DFT results

- plumbous iodide (PbI₂) (#62): evGW@r2SCAN theoretical energy band gap 3.32 eV; vs lab value: PbI2 (P-3m1): band gap 2.32 eV (298 K, direct)
- Mg2AuInS4 (I-42m), +3% biaxial strain in the (001) plane, other dimensions held: DFT (PBEsol) (remark: doubtful) hole effective mass (harmonic mean over directions) 0.461 m0
- D0a NbPt₃, (100) in-plane biaxial strain of +1%, no out-of-plane cell relaxation: WC average DOS within approximately ±0.2 eV of the Fermi level 0.609 states/eV per atom
- CaH₂S₂ (#164), constrained to the SrH₂S₂ lattice: rVV10 elastic tensor component C33 11.37 GPa, elastic tensor component C44 5.59 GPa, Poisson's ratio (Hill) 0.201
- molybdenum triselenide (MoSe₃) (#74): WC average DOS within approximately ±0.2 eV of the Fermi level 0.658 states/eV per atom
- Ti2Ru3Ni2Al3 (P4mm): r2SCAN meta-GGA formation energy from the elements -0.75 eV/atom
- C₈H₆Te₂ (#14): rVV10 hole effective mass (harmonic mean over directions) 1.052 m0
- plumbic oxide (PbO₂) (#62), ε_biax = +0.75% in the (010) plane: DFT (PBEsol) mean atomic volume 13.5 A^3/atom; vs lab value: unstrained PbO2 (P42/mnm): volume 13.87 Å³/atom (diffraction)